PBEsol gives ZrWN2 (P3m1) a N(E) within ~0.4 eV of EF of 0.363 states/eV per atom.

LDA predicts that ZnMgO₂ (C2/m) has a formation energy per atom of -2.20 eV atom⁻¹.

vdW-DF-C09 predicts that Ga₂InP₃ (R3) (fixed InGa₂As₃ cell) has a computed direct gap Eg,dir of 0.174 eV.

PBEsol gives NbTa (Pm3̄m) (fixed TaW cell) a C44 of 55.07 GPa, a Voigt-Reuss-Hill Poisson ratio ν_VRH of 0.385, a polycrystalline longitudinal elastic wave velocity vl of 4.874 km/s, a transverse acoustic velocity vT in polycrystalline form of 2.111 km/s and an elastic-constant Debye temperature TD of 278.8 K. Experimentally, unstrained Nb0.5Ta0.5 (alloy, Im-3m) has a Debye temperature of 261 K.

optB88-vdW gives Bi4P2Te5Se (P3m1) (-2% biaxial strain in the (10-10) plane) an energy difference ΔE with respect to the unstrained lattice of 5.957 meV atom⁻¹ and an average in-plane normal stress (+ tensile, − compressive) of -1.555 GPa.

GFN1-xTB (tight binding) gives Ge₃Si₈C (Cm) (ε_[100] = -4.5%, uniaxial) an energy difference ΔE with respect to the unstrained lattice of 7.271 meV atom⁻¹ and a uniaxial tensile stress (negative in compression) of -2.311 GPa.

PBE predicts that CrZrN₂ (P6̄m2) (remark: doubtful) has a theoretical density of 6.710 g/cm3, a ⟨dNN⟩ of 2.175 Å and a ⟨d⟩ from the Cr site to its 6 NNs of 2.152 Å.

PBE+D3(BJ)+SOC predicts that In₂PAs (P4̄m2) has a computed Eg of 0.00 eV.

LDA predicts that a sheet of WSeTe (+1.2% biaxial strain in its plane) has a lowest ω_opt(Γ) (< 0 if imaginary) of 141.7 cm⁻¹.

PBE+U gives RbLi7Co2O6 (C2/m) a cell length a of 10.17 Å, a unit cell dimension b of 3.667 Å, a length of lattice vector c of 10.03 Å and an angle β between the conventional lattice vectors a and c of 93.20 deg.

PBEsol gives NbRbO₃ (Pm) (fixed KNbO₃ cell) a lowest ω_opt(Γ) (< 0 if imaginary) of -30.85 cm⁻¹, an average high-frequency dielectric constant of 5.818 and a long-wavelength index of refraction (isotropic average) of 2.412.

LDA predicts that VMoN2 (P4/mmm) (on the lattice of TiMoN2) has a N(E) within ~0.2 eV of EF of 0.854 states/eV per atom, an average electron speed at the Fermi level of 3.841 10⁵ m/s and a largest on-site spin moment of 0.001 μ_B.

GW (G0W0 from PBEsol) predicts that orthorhombic CaCl₂ (Pnnm) has a computed direct gap Eg,dir of 8.432 eV. Experiment gives it a band gap of 10.5 eV (single crystal, XPS and quantum yield).

vdW-DF2 gives NbC (P63/mmc) a cell volume per atom of 14.1 Å3/atom. In the lab, NbC (Fm-3m) shows a volume of 11.16 Å³/atom (diffraction).

HSE06 predicts that K2BaGeO4 (I-4) has a computed Eg of 4.39 eV.

RPBE gives cubic perovskite NiKF₃ (+0.8% (001) biaxial strain) (remark: doubtful) a lowest ω_opt(Γ) (< 0 if imaginary) of 127.3 cm⁻¹.

PBE+D3(BJ) gives CaF₂ (Fm3̄m) (ε_[001] = +0.5%, uniaxial) a lowest ω_opt(Γ) (< 0 if imaginary) of 244.5 cm⁻¹.

PBE predicts that AgO (P21/c) (+0.8% biaxial strain in the (001) plane) has a lowest ω_opt(Γ) (< 0 if imaginary) of 52.11 cm⁻¹.

AM05 gives Pb₇S₄Se₃ (R3m) (remark: doubtful: the gap is so narrow that the bands may be inverted) a harmonic average of the effective mass of holes over crystal directions of 0.107 m_e.

PBE predicts that ZrO₂ (P4₂/nmc) has a GH of 46.76 GPa, a modulus of elasticity (Hill average) of 128.4 GPa, a C11 of 338.6 GPa, a C12 of 211.4 GPa and a C13 of 53.16 GPa. As measured, it has a Young's modulus of 210 GPa (tetragonal, ceramic, Y2O3-stabilised (Y-TZP)). As measured, ZrO2 (baddeleyite, P21/c) has a shear modulus of 97 GPa.

PBEsol gives a sheet of TaMoTe4 a work function Φ of 5.00 eV.

PBEsol predicts that AlGa₂P₃ (I4̄m2) (+2% (110) biaxial strain) has a computed Eg of 1.23 eV.

PET-MAD-S 1.6 (machine-learned potential) gives Sc2InN3 (P-3m1) (-2.4% biaxial strain in the (0001) plane) a lowest ω_opt(Γ) (< 0 if imaginary) of 140.7 cm⁻¹.

r2SCAN gives CSi3 (P-4m2) a N(E) within ~0.2 eV of EF of 0.075 states/eV per atom.